half-Heusler ZrPdSn | HSE06 | calculated lowest direct band-gap energy E_dir 1.435 eV
α-lithium gallium oxide [R-3m, rhombohedral] | LDA | calculated lowest direct band-gap energy E_dir 4.229 eV [measured: LiGaO2 (Pna21): band gap = 5.6 eV (powder, optical band gap)]
cubic NaTaO3 [Pm-3m] | GW (G₀W₀@PBE) | calculated lowest direct band-gap energy E_dir 4.394 eV [measured: NaTaO3 (orthorhombic perovskite, Pnma): band gap = 4.0 eV]
tetragonal ordered Ga0.875Al0.125P [P-4m2, tetragonal], +1.2% equibiaxial strain in (001) | PBEsol+D3 | calculated lowest direct band-gap energy E_dir 1.290 eV
cubic Li3Bi [Fm-3m], -1.5% uniaxial strain along [111] | LDA (VWN) | calculated lowest direct band-gap energy E_dir 1.124 eV
Hf2GeSiO8 [Cmm2], +5.4% shear strain between [001] and [100] | HSE06@PBE | calculated lowest direct band-gap energy E_dir 4.655 eV
orthorhombic ordered Ga0.75Al0.25Sb0.5As0.5 [Pmm2, orthorhombic], +1% equibiaxial strain in (100) | PBE (remark: doubtful: the gap is so narrow that the bands may be crossed or inverted) | calculated lowest direct band-gap energy E_dir 0.038 eV
rhombohedral ordered Hg0.5Zn0.5S [R3m, rhombohedral] | HSE06 | calculated lowest direct band-gap energy E_dir 1.345 eV
monoclinic HfPtS4 [P2/m, monoclinic], -1.2% equibiaxial strain in (100) | LDA | calculated lowest direct band-gap energy E_dir 0.778 eV
monoclinic BaNaAgSnSe4 [C2, monoclinic], external pressure of 2 GPa | revPBE | calculated lowest direct band-gap energy E_dir 1.208 eV
tetragonal ordered Cd0.5Zn0.5S [P-4m2, tetragonal], -0.5% equibiaxial strain in (110) | HSE06@PBE | calculated lowest direct band-gap energy E_dir 2.340 eV
rhombohedral ordered Mg0.5Cd0.5Sn0.5Ge0.5O3 [R3, rhombohedral] | TPSS | calculated lowest direct band-gap energy E_dir 2.212 eV